Simulation summary

With HSEsol, we obtain for niobium triselenide (P2_1/m) (remark: perhaps far from converged in the k-mesh) an orientation-averaged shear modulus G of 23.6 GPa, a polycrystalline Young's modulus E of 57.7 GPa, a Poisson's ratio of a randomly oriented polycrystal of 0.223, an elastic stiffness coefficient c11 of 34.0 GPa, an elastic stiffness coefficient c12 of 9.8 GPa and an elastic stiffness coefficient c13 of 18.7 GPa. Measurements on it find a Young's modulus of 250 GPa (298 K, along chain axis, vibrating reed).
With PBE0, we obtain for Be4B (P4/nmm) an orientation-averaged shear modulus G of 157 GPa, a polycrystalline Young's modulus E of 344 GPa, a Poisson's ratio of a randomly oriented polycrystal of 0.0965, an elastic stiffness coefficient c11 of 391 GPa, an elastic stiffness coefficient c12 of -12.5 GPa and an elastic stiffness coefficient c13 of 54.1 GPa. Measurements on it find a shear modulus of 135 GPa (ceramic, contains BeO and BeB2 impurities, some porosity) and a Poisson's ratio of 0.094 (ceramic, 1.5% voids).
Calculations on C14 TiCr2 with r2SCAN+D4 yield an orientation-averaged shear modulus G of 74.9 GPa, a polycrystalline Young's modulus E of 201 GPa, a Poisson's ratio of a randomly oriented polycrystal of 0.344, an elastic stiffness coefficient c11 of 338 GPa, an elastic stiffness coefficient c12 of 151 GPa and an elastic stiffness coefficient c13 of 160 GPa.
Calculations on RhSb3 (Im-3) with BLYP yield an orientation-averaged shear modulus G of 46.3 GPa, a polycrystalline Young's modulus E of 114 GPa, a Poisson's ratio of a randomly oriented polycrystal of 0.234, an elastic stiffness coefficient c11 of 144 GPa, an elastic stiffness coefficient c12 of 35.3 GPa and an elastic stiffness coefficient c13 of 35.3 GPa.
Calculations on YAlO3 (Pnma) with r2SCAN+rVV10 yield an orientation-averaged shear modulus G of 127 GPa, a polycrystalline Young's modulus E of 319 GPa, a Poisson's ratio of a randomly oriented polycrystal of 0.251, an elastic stiffness coefficient c11 of 321 GPa, an elastic stiffness coefficient c12 of 138 GPa and an elastic stiffness coefficient c13 of 135 GPa.
With revPBE, we obtain for perovskite potassium trifluorozincate (Pm-3m) an orientation-averaged shear modulus G of 29.9 GPa, a polycrystalline Young's modulus E of 77.0 GPa, a Poisson's ratio of a randomly oriented polycrystal of 0.289, an elastic stiffness coefficient c11 of 98.4 GPa, an elastic stiffness coefficient c12 of 41.9 GPa and an elastic stiffness coefficient c13 of 41.9 GPa. In experiments on KZnF3 (Pm-3m), the shear modulus is 39.2 GPa (perovskite, 295 K, Hill average of measured single-crystal constants, ultrasonic pulse), the Poisson's ratio is 0.289 (cubic perovskite, 295 K, Hill average of measured single-crystal elastic constants, ultrasonic pulse), the C11 is 134.5 GPa and the C12 is 52.7 GPa.
With DFT-PBE, we obtain for beryllium aluminum oxide (Pnma) an orientation-averaged shear modulus G of 146 GPa, a polycrystalline Young's modulus E of 356 GPa, a Poisson's ratio of a randomly oriented polycrystal of 0.222, an elastic stiffness coefficient c11 of 399 GPa, an elastic stiffness coefficient c12 of 116 GPa and an elastic stiffness coefficient c13 of 98.1 GPa. Experimentally, it has a shear modulus of 160 GPa (single crystal, aggregate average of measured single-crystal elastic constants), a Young's modulus of 446 GPa and a Poisson's ratio of 0.3.
Calculations on Al2W3O12 (Pbcn) with BLYP yield an orientation-averaged shear modulus G of 39.7 GPa, a polycrystalline Young's modulus E of 100 GPa, a Poisson's ratio of a randomly oriented polycrystal of 0.264, an elastic stiffness coefficient c11 of 102 GPa, an elastic stiffness coefficient c12 of 34.5 GPa and an elastic stiffness coefficient c13 of 39.7 GPa.
With SCAN, we obtain for K2Zn(CN)4 (Fd-3m) an orientation-averaged shear modulus G of 4.33 GPa, a polycrystalline Young's modulus E of 12.1 GPa, a Poisson's ratio of a randomly oriented polycrystal of 0.397, an elastic stiffness coefficient c11 of 27.7 GPa, an elastic stiffness coefficient c12 of 15.7 GPa and an elastic stiffness coefficient c13 of 15.7 GPa.
Calculations on B1 calcium monoselenide with optB88-vdW yield an orientation-averaged shear modulus G of 35.2 GPa, a polycrystalline Young's modulus E of 86.1 GPa, a Poisson's ratio of a randomly oriented polycrystal of 0.222, an elastic stiffness coefficient c11 of 118 GPa, an elastic stiffness coefficient c12 of 18.7 GPa and an elastic stiffness coefficient c13 of 18.7 GPa.
Calculations on barium magnesium tetrafluoride (Cmc2_1) with HSEsol yield an orientation-averaged shear modulus G of 33.9 GPa, a polycrystalline Young's modulus E of 86.4 GPa, a Poisson's ratio of a randomly oriented polycrystal of 0.274, an elastic stiffness coefficient c11 of 148 GPa, an elastic stiffness coefficient c12 of 37.4 GPa and an elastic stiffness coefficient c13 of 70.2 GPa. Measurements on BaMgF4 (Cmc21) find a shear modulus of 33.18 GPa (orthorhombic, 293 K, Hill average of single-crystal constants, ultrasonic pulse) and a Poisson's ratio of 0.269 (orthorhombic, 293 K, Hill average of single-crystal constants, ultrasonic pulse).
With DFT-r2SCAN, we obtain for orthorhombic perovskite samarium scandium oxide an orientation-averaged shear modulus G of 89.5 GPa, an elastic stiffness coefficient c11 of 311 GPa, an elastic stiffness coefficient c12 of 120 GPa, an elastic stiffness coefficient c13 of 131 GPa and an elastic stiffness coefficient c44 of 88.7 GPa.
With r2SCAN+D4, we obtain for yttrium hexaboride (Pm-3m) an orientation-averaged shear modulus G of 87.6 GPa, a polycrystalline Young's modulus E of 227 GPa, a Poisson's ratio of a randomly oriented polycrystal of 0.293, an elastic stiffness coefficient c11 of 490 GPa, an elastic stiffness coefficient c12 of 28.3 GPa and an elastic stiffness coefficient c13 of 28.3 GPa. As measured, YB6 (Pm-3m) has a Young's modulus of 383 GPa.
Calculations on MnP-type nickel monosilicide with vdW-DF3-opt2 yield an orientation-averaged shear modulus G of 82.9 GPa, a polycrystalline Young's modulus E of 214 GPa, a Poisson's ratio of a randomly oriented polycrystal of 0.293, an elastic stiffness coefficient c11 of 273 GPa, an elastic stiffness coefficient c12 of 166 GPa and an elastic stiffness coefficient c13 of 99.1 GPa. Experimentally, NiSi (Pnma) has a Young's modulus of 132 GPa (average in polycrystalline thin film).
Calculations on catangasite (P321) with revPBE+D3 yield an orientation-averaged shear modulus G of 38.5 GPa, a polycrystalline Young's modulus E of 103 GPa, a Poisson's ratio of a randomly oriented polycrystal of 0.334, an elastic stiffness coefficient c11 of 147 GPa, an elastic stiffness coefficient c12 of 71.1 GPa and an elastic stiffness coefficient c13 of 73.8 GPa. Measurements on it find a C11 of 156.4 GPa (296 K, at constant electric field), a C12 of 83.15 GPa (4.2 K, ultrasonic pulse-echo) and a C13 of 85.5 GPa (impedance and pulse-echo).
With rev-vdW-DF2, we obtain for monoclinic indium orthoniobate an orientation-averaged shear modulus G of 63.3 GPa, a polycrystalline Young's modulus E of 169 GPa, a Poisson's ratio of a randomly oriented polycrystal of 0.332, an elastic stiffness coefficient c11 of 243 GPa, an elastic stiffness coefficient c12 of 141 GPa and an elastic stiffness coefficient c13 of 140 GPa.
Calculations on cubic strontium dichloride with AM05 yield an orientation-averaged shear modulus G of 14.3 GPa, a polycrystalline Young's modulus E of 37.7 GPa, a Poisson's ratio of a randomly oriented polycrystal of 0.318, an elastic stiffness coefficient c11 of 68.5 GPa, an elastic stiffness coefficient c12 of 17.5 GPa and an elastic stiffness coefficient c13 of 17.5 GPa. Experimentally, SrCl2 (Fm-3m) has a shear modulus of 14.41 GPa (fluorite, 298 K, Hill average of single-crystal constants, Brillouin scattering elastic constants), a Poisson's ratio of 0.292, a C11 of 68 GPa (fluorite, single crystal, 300 K, ultrasonic) and a C12 of 16 GPa (fluorite, single crystal, 300 K, ultrasonic).
With DFT-r2SCAN, we obtain for orthorhombic indium orthovanadate an orientation-averaged shear modulus G of 45.0 GPa, a polycrystalline Young's modulus E of 115 GPa, a Poisson's ratio of a randomly oriented polycrystal of 0.281, an elastic stiffness coefficient c11 of 215 GPa, an elastic stiffness coefficient c12 of 68.5 GPa and an elastic stiffness coefficient c13 of 78.7 GPa.
With RPBE, we obtain for MgIn2S4 (Imma) an orientation-averaged shear modulus G of 25.3 GPa, a polycrystalline Young's modulus E of 66.4 GPa and a Poisson's ratio of a randomly oriented polycrystal of 0.314.
Calculations on D03-ordered triiron aluminide with rev-vdW-DF2 yield an orientation-averaged shear modulus G of 79.7 GPa, a polycrystalline Young's modulus E of 209 GPa, a Poisson's ratio of a randomly oriented polycrystal of 0.311, an elastic stiffness coefficient c11 of 226 GPa, an elastic stiffness coefficient c12 of 164 GPa and an elastic stiffness coefficient c13 of 164 GPa. In the lab, Fe3Al (Fm-3m) shows a Young's modulus of 141 GPa, a C11 of 171 GPa (298 K) and a C12 of 131 GPa (sound velocities).
With vdW-DF3-opt2, we obtain for Cs2AgBiBr6 (Fm-3m) an orientation-averaged shear modulus G of 10.1 GPa, a polycrystalline Young's modulus E of 26.9 GPa, a Poisson's ratio of a randomly oriented polycrystal of 0.333, an elastic stiffness coefficient c11 of 47.2 GPa, an elastic stiffness coefficient c12 of 16.7 GPa and an elastic stiffness coefficient c13 of 16.7 GPa. As measured, it has a Young's modulus of 22.6 GPa, a C11 of 40.2 GPa (single crystal, 293 K, Brillouin light scattering) and a C12 of 17.63 GPa (single crystal, inelastic X-ray scattering).
With optB88-vdW, we obtain for BeTe (F-43m) an orientation-averaged shear modulus G of 40.5 GPa, a polycrystalline Young's modulus E of 98.3 GPa, a Poisson's ratio of a randomly oriented polycrystal of 0.214, an elastic stiffness coefficient c11 of 96.9 GPa, an elastic stiffness coefficient c12 of 37.6 GPa and an elastic stiffness coefficient c13 of 37.6 GPa. As measured, BeTe (F-43m) has a C11 of 89 GPa (film, Raman frequencies of folded acoustic phonons).
Calculations on lead(II) chromate (P2_1/c) with BEEF-vdW yield an orientation-averaged shear modulus G of 14.7 GPa, a polycrystalline Young's modulus E of 37.2 GPa, a Poisson's ratio of a randomly oriented polycrystal of 0.264, an elastic stiffness coefficient c11 of 75.7 GPa, an elastic stiffness coefficient c12 of 4.5 GPa and an elastic stiffness coefficient c13 of 18.3 GPa.
With vdW-DF2, we obtain for beryllium (P6_3/mmc) an orientation-averaged shear modulus G of 157 GPa, a polycrystalline Young's modulus E of 332 GPa, a Poisson's ratio of a randomly oriented polycrystal of 0.0533, an elastic stiffness coefficient c11 of 309 GPa, an elastic stiffness coefficient c12 of 24.6 GPa and an elastic stiffness coefficient c13 of 16.9 GPa. In the lab, it shows a shear modulus of 150 GPa (polycrystal), a Young's modulus of 300 GPa (bulk), a Poisson's ratio of 0.08 (I-70-A optical grade), a C11 of 292.3 GPa (hcp, single crystal), a C12 of 26.7 GPa (hcp, single crystal) and a C13 of 14 GPa (single crystal, 298 K, adiabatic).